First-principles data

- MoSe2, sheet: PBE0@PBE electron affinity 3.04 eV
- Ba2ZrTiO6 (P4/mmm), started as Pmm2: PBEsol (remark: doubtful: it includes the strain energy of another functional's geometry) energy of formation -3.29 eV per atom
- HfZr3Se8 (C2/m), +2.4% strain applied along the [100] axis: PBEsol energy relative to the unstrained cell 2.513 meV/atom, uniaxial stress, positive in tension 1.372 GPa
- β-Y2Si2O7 (C2/m): PBEsol volume 13.0 Å³ per atom [observed: volume = 12.91 Å³/atom (100 K, diffraction)]